Simulation summary

According to PBE, ZrMo2O8 (zirconium(IV) molybdate) [C2/c, #15] has a lattice constant a of 11.44 Å, a length of lattice vector b of 8.089 Å, a c-axis lattice parameter of 7.557 Å, a crystal density of 4.625 g/cm³, an average nearest-neighbor distance ⟨d_NN⟩ of 1.835 Å and a lattice angle β of the conventional cell of 122.4 °. Experimentally, it has a = 11.424, b = 7.93, c = 7.461 Å (single crystal, 293 K, single-crystal X-ray diffraction, on the paper's own axes) and a density of 4.771 g/cm³ (monoclinic, powder, X-ray density, X-ray diffraction).
According to PBEsol, Ni4Co2FeMn [Pmm2, #25] has a lattice constant a of 3.477 Å, a length of lattice vector b of 3.491 Å, a c-axis lattice parameter of 6.991 Å, a crystal density of 9.068 g/cm³, an average nearest-neighbor distance ⟨d_NN⟩ of 2.451 Å and a smallest first-neighbour distance of cobalt of 2.442 Å.
At the PBEsol level, GeSi2C2Sn [P3m1, #156] shows a lattice constant a of 3.492 Å, a c-axis lattice parameter of 17.60 Å, a crystal density of 4.851 g/cm³, an average nearest-neighbor distance ⟨d_NN⟩ of 2.087 Å, a smallest first-neighbour distance of carbon of 1.882 Å and a maximum first-shell bond length around carbon of 2.203 Å.
According to PBE, AlGa5N6 [R3, #146] has a lattice constant a of 5.547 Å, a c-axis lattice parameter of 15.63 Å, a crystal density of 5.498 g/cm³ and an average nearest-neighbor distance ⟨d_NN⟩ of 1.940 Å.